Calculated properties

compound  symmetry  system  theory  remark  result  measured
ramsdellite TiO2  Pnma  at 5 GPa  rigid-ion Morse (force field)  -  mean atomic volume 11 A^3/atom  TiO2 (Pnma) at ambient pressure: volume 11.43 Å³/atom (diffraction)
SrMo2Si2C  No. 123  -  DFT-r2SCAN  -  a 4.212 Å; c 5.594 Å; crystal density 5.816 g/cm^3; ⟨dNN⟩ 2.360 Å; shortest Si nearest-neighbour distance 2.522 Å; longest Si–neighbour distance in the first coordination sphere 2.607 Å  -
Co4Ni  Immm  -1.2% biaxial strain in the (100) plane  MEAM (force field)  -  lowest Γ-point phonon frequency excluding acoustic modes (imaginary reported as negative) 128.8 1/cm  -
MgAuCu2  No. 119  -  PET-OMAD-S (machine-learned potential)  -  Voigt–Reuss–Hill shear modulus 37.50 GPa; E_Hill 101.6 GPa; elastic tensor component C11 135.1 GPa; elastic tensor component C12 112.4 GPa; elastic tensor component C13 99.18 GPa; elastic tensor component C33 159.6 GPa  -
FePt2Ni  No. 123  (001) biaxial strain, ε = +0.5%  PET-OMat-S (machine-learned potential)  -  E(ε) − E(0) 0.479 meV atom⁻¹; mean in-plane stress (negative in compression) 1.141 GPa  -
Ni8Al3C  P422  -  DFT-PBEsol  -  lowest Γ-point phonon frequency excluding acoustic modes (imaginary reported as negative) 35.54 1/cm  -
WCuAl2  I4/mmm  -  DFT-PBEsol  -  lowest Γ-point phonon frequency excluding acoustic modes (imaginary reported as negative) 87.18 1/cm  -
Ba2ScTaO6  No. 123  -  TASK  -  calculated lowest direct band-gap energy E_dir 3.954 eV  Ba2ScTaO6 (Fm-3m): band gap 4.66 eV (powder, diffuse reflectance)
SrTiSb  No. 139  (110) biaxial strain, ε = -0.5%  DFT-HSE06  -  mean atomic volume 27 A^3/atom  -
Zr4CN3  No. 65  -  DFT-PBEsol  without LO-TO splitting  highest optical phonon frequency at Γ 611 1/cm  -
Pd8Te  No. 139  -  PET-OMat-S (machine-learned potential)  -  elastic tensor component C44 44.08 GPa; Poisson's ratio from the Hill-averaged bulk and shear moduli 0.403; polycrystalline longitudinal elastic wave velocity vl 4.162 km s⁻¹; vt (polycrystal) 1.679 km s⁻¹; Debye temperature (elastic) 224.9 K  -
tetragonal SiS2  No. 122  -  HSE12  -  calculated band-gap energy 4.5 eV  -
CaAuZn2Si  I4mm  -  MACE-MPA-0 (machine-learned potential)  -  E_form -0.4 eV/atom  -
TaWSe3S  No. 6  (001) biaxial strain, ε = -1.5%  rVV10  -  E(ε) − E(0) 6.766 meV atom⁻¹; mean in-plane stress (negative in compression) -3.163 GPa  -
Ta3NbMo2  No. 123  -  MS-PBEl  -  mean atomic volume 17 A^3/atom  -
1T-PtSe2  P-3m1  -  OFR2  -  electronic density of states near the Fermi level (within about 0.2 eV) 0.172 states/eV per atom; average Fermi velocity 3.386 10⁵ m/s  -
InGaBi2S2  No. 8  -  HSE06+D3(BJ)  -  lowest Γ-point phonon frequency excluding acoustic modes (imaginary reported as negative) 48.14 1/cm  -
NaNCO  Cmcm  -  G0W0+BSE  -  ground-state direct-exciton binding energy 3.502 eV; BSE refractive index at 589 nm 1.576  -
Li2MgCdN2  No. 160  -  DFT-r2SCAN  -  directionally averaged hole effective mass (harmonic mean) 0.552 m_0  -
Pb4SnSTe4  R-3m  +2% biaxial strain in the (10-10) plane  r2SCAN+rVV10  -  E(ε) − E(0) 5.939 meV atom⁻¹; mean in-plane stress (negative in compression) 1.456 GPa  -
AuAgSb4  No. 10  -  LDA (VWN)  -  electronic density of states near the Fermi level (within about 0.2 eV) 0.546 states/eV per atom  -
RbLiZrF6  No. 149  lattice fixed to that of CsLiZrF6  DFT-r2SCAN  -  static dielectric constant 7  -
CdZnHg4Se4Te2  Cm  at 4 GPa  DFT-PBEsol  -  a 7.368 Å; length of lattice vector b 12.77 Å; c 6.987 Å; crystal density 7.835 g/cm^3; ⟨dNN⟩ 2.534 Å; average Cd-site bond length (4 nearest neighbors) 2.588 Å  -
W2RhCo  No. 139  -  DFT-r2SCAN  -  phonon-limited basal-plane resistivity at 300 K 7.593 uOhm cm; ρc (phonon-limited, 300 K) 7.823 uOhm cm; dimensionless electron–phonon coupling λel-ph 0.308; average distance an electron travels between collisions at 300 K 11.96 nm  -